Calculated properties

Crystal, Symmetry, System, Theory, Result, experimental value
SiO2, P6222, +1% (0001) biaxial strain, Vashishta (force field), volume 13.5 Å³/atom, unstrained SiO2 (P6222): volume = 13.23 Å³/atom (diffraction)
TiTaNbC3, P3m1, -, MACE-MPA-0 (machine-learned potential), lowest optical phonon at the zone centre (negative if imaginary) 118.9 cm⁻¹, -